Calculated properties

[r2SCAN] tetragonal RuBa3ON4 [I4/mcm]: volumetric mass density = 5.98 g/cm3, decomposition energy ΔEd (compound minus competing phases) = 26 meV per atom, atomization energy per atom = 4.85 eV atom⁻¹
[PBEsol+DMFT at 600 K with a fixed double counting] α-MnS, double counting: fixed, kelvin: 600: DMFT average long-lived local moment per Mn atom = 4.5 μB
[HSE06] hexagonal TaCsTe3 [P6_3/mmc]: computed bandgap = 0.00 eV
[r2SCAN+U] orthorhombic Mo2LiO4 [Imma]: computed bandgap = 1.46 eV
[PBE] cubic CrSr2SbO6 [Fm-3m]: computed bandgap = 0.22 eV
[PBE] tetragonal Fe6SiP [P4/mmm]: atomic volume = 10.8 Å^3/atom
[r2SCAN+U] monoclinic NiF3 [P2/m]: heat of formation = -1.79 eV atom⁻¹
[PBE] cubic In2YNaF6 [Fm-3m]: atomic volume = 18.1 Å^3/atom
[r2SCAN+rVV10] monoclinic VAgCl6 [C2/c]: atomic volume = 24.1 Å^3/atom
[r2SCAN+U] Cs2CoPdF6 [P4/mmm]: maximum on-site magnetic moment = 2.63 μB, spontaneous magnetization = 0.00 T, E(lowest non-FM order) − E(FM) = -180 meV per magnetic atom
[r2SCAN+U] monoclinic FeLiSi2O6 [P2_1/c]: volumetric mass density = 3.43 g/cm3, decomposition energy ΔEd (compound minus competing phases) = -5 meV per atom
[r2SCAN] tetragonal TiRh2MnTe2 [I-42d]: maximum on-site magnetic moment = 4.27 μB, spontaneous magnetization = 0.00 T, E(lowest non-FM order) − E(FM) = -30 meV per magnetic atom
[r2SCAN+rVV10] SnCl4 [P21/c]: lattice energy (E_latt) = 57.2 kJ mol⁻¹
[PBEsol, harmonic] rhombohedral BiAlO3 [R3c], element: Bi: lowest Γ-point optical phonon frequency (PBEsol, negative if imaginary) = 81 cm-1, ω_max(Γ) (PBEsol, no NAC) = 718 cm-1, minimum phonon wavenumber over wave vectors that double the unit cell (DFT-PBEsol, negative when imaginary) = 56 cm-1, most negative imaginary-mode wavenumber calculated with the PBEsol functional (0 if none) = 0 cm-1, PBEsol highest phonon frequency ω_max = 718 cm-1, average phonon wavenumber in GGA-PBEsol = 349 cm-1
[r2SCAN] trigonal Ga2BaH [P3m1]: computed bandgap = 0.00 eV
[PBE] monoclinic U3Rb3Se2S4 [C2/m]: maximum on-site magnetic moment = 2.41 μB, spontaneous magnetization = 0.30 T, magnitude of the spin polarisation of the Fermi-level density of states = 100 %, E(lowest non-FM order) − E(FM) = 0.0 meV per magnetic atom
[r2SCAN] K2CoH7 [Pmm2], no spin: atomic volume = 13.2 Å^3/atom
[r2SCAN+U] tetragonal Fe2NiO2F4 [P4_2/mnm]: heat of formation = -2.12 eV atom⁻¹
[r2SCAN+rVV10] monoclinic PdAgO2 [P2/m]: heat of formation = -0.46 eV atom⁻¹
[HSE06] monoclinic NiLiO2 [C2/m]: Eg (HSE06) = 2.16 eV; vs expt.: NiLiO2 (R-3m): band gap 0.4 eV (powder)
[PBE] hexagonal NiLaTe [P6_3/mmc]: atomic volume = 23.6 Å^3/atom
[r2SCAN] orthorhombic Li3PS4 [Pmc2_1]: net magnetization = 0.00 Bohr magnetons per atom
[r2SCAN+D4] (C4H6N2)Br2 [C2/m]: atomic volume = 12.0 Å^3/atom
[r2SCAN] monoclinic AuCuO2 [P2_1/c]: atomic volume = 12.2 Å^3/atom
[r2SCAN] hexagonal RuB(10-10) slab [P6_3/mmc]: surface energy σ = 2.21 J/m^2
[r2SCAN] tetragonal PdRe2Ta14Se2 [I4/mmm]: net magnetization = 0.00 Bohr magnetons per atom
[HSE06] monoclinic Zr2ScCl3 [C2/m]: computed bandgap = 0.00 eV
[r2SCAN] orthorhombic Ni4MoV [Pmmm]: bulk modulus B0 = 245 GPa
[r2SCAN] hexagonal MnScSi [P-62m]: net magnetization = 0.00 Bohr magnetons per atom
[r2SCAN] hexagonal Ta3CuS6 [P6_322]: net magnetization = 0.00 Bohr magnetons per atom
[PBE] cubic ThB6 [Pm-3m]: net magnetization = 0.00 Bohr magnetons per atom
[a test of r2SCAN+U's magnetic order (no splitting calculated)] Tl2MnCrCl6 [P21/c]: average altermagnetic splitting ⟨ΔE⟩ from HSE06 = 0.000 eV